First-principles data

Calculations on Cu2InAlS4 (space group I-4) with HSE06 yield a computed minimum direct band gap of 2.11 eV, a bandgap calculated with spin–orbit coupling (SOC) of 2.10 eV, a calculated density of 4.11 g cm⁻³ and an energy relative to the most stable decomposition products of 3 meV per atom.
With HSE06+D3, we obtain for SbAsSe3 (space group Pnma, no. 62) a computed minimum direct band gap of 1.51 eV, a calculated density of 5.82 g cm⁻³ and an energy relative to the most stable decomposition products of 21 meV per atom.
Calculations on Al2Ge2O7 (space group C2/c, no. 15) with HSE06 yield a computed minimum direct band gap of 5.61 eV, a calculated density of 4.07 g cm⁻³ and an energy relative to the most stable decomposition products of 12 meV per atom.
Calculations on Bi5Nb3O15 (space group Pnc2, no. 30) with HSE06+D3 yield a computed minimum direct band gap of 2.71 eV, a bandgap calculated with spin–orbit coupling (SOC) of 2.80 eV, a calculated density of 8.18 g cm⁻³ and an energy relative to the most stable decomposition products of 14 meV per atom.
With HSE06, we obtain for LiMnCl3 (space group R-3) a computed minimum direct band gap of 5.24 eV.
With HSE06, we obtain for ordered Ge0.125Si0.875 (space group P-43m, no. 215) a computed minimum direct band gap of 0.96 eV and a bandgap calculated with spin–orbit coupling (SOC) of 0.93 eV.
Calculations on Co4InO8 (space group F-43m, no. 216) with r2SCAN+U yield a computed minimum direct band gap of 0.92 eV.
Calculations on BiSb3O9 (space group P2_1/m, no. 11) with HSE06 yield a computed minimum direct band gap of 3.84 eV, a calculated density of 7.25 g cm⁻³ and an energy relative to the most stable decomposition products of -3 meV per atom.
With r2SCANh, we obtain for Na2OsO4 (space group P-62m, no. 189) a computed minimum direct band gap of 1.55 eV, a calculated density of 6.11 g cm⁻³ and an energy relative to the most stable decomposition products of 10 meV per atom.
With HSE06, we obtain for trirutile-type magnesium bismuthate a computed minimum direct band gap of 1.21 eV, a calculated density of 7.91 g cm⁻³ and an energy relative to the most stable decomposition products of 54 meV per atom. Experiment gives Bi2MgO6 (P42/mnm) a band gap of 1.8 eV (powder, optical band gap).
Calculations on KNd(CO3)2 (space group Pmn2_1, no. 31) with PBE0 (remark: 4f levels left out) yield a computed minimum direct band gap of 7.26 eV and a bandgap calculated with spin–orbit coupling (SOC) of 7.05 eV.
With HSE06, we obtain for In5As3Se3 (space group Pmm2, no. 25) a computed minimum direct band gap of 0.87 eV and a bandgap calculated with spin–orbit coupling (SOC) of 0.85 eV.
Calculations on GdSbTe3 (space group R3m, no. 160) with HSE06 yield a computed minimum direct band gap of 1.10 eV and a bandgap calculated with spin–orbit coupling (SOC) of 0.61 eV.
Calculations on AgCd3Cl8 (space group C2/m, no. 12) with HSE06 yield a computed minimum direct band gap of 1.12 eV and a bandgap calculated with spin–orbit coupling (SOC) of 1.02 eV.
Calculations on ScInTe3 (space group Cmc2_1, no. 36) with HSE06 yield a computed minimum direct band gap of 1.39 eV.
With HSE06, we obtain for open-framework silicon (Si24) a computed minimum direct band gap of 1.09 eV. When it is measured, the smallest direct gap is 1.51 eV (single crystal, optical absorption).